iron(II) pyroborate (space group #2) was studied in GGA-PBEsol, where its unit-cell parameter a equals 3.060 Å, its b-axis length equals 6.474 Å, its unit cell dimension c equals 8.816 Å, its unit cell angle ∠(b, c) equals 102.66 degrees, its ∠(a, c) equals 88.27 degrees and its angle between the a and b axes equals 94.43 degrees. In the lab, it shows a = 3.231, b = 6.157, c = 9.355 Å (single crystal, single-crystal diffraction, on the paper's own axes).

Within AM05, iron trigallide (space group #136) is found to have a formation enthalpy of -0.28 eV/atom. Experimentally, FeGa3 (P42/mnm) has a formation enthalpy of -99.2 kJ/mol (powder, 298 K, direct synthesis calorimetry).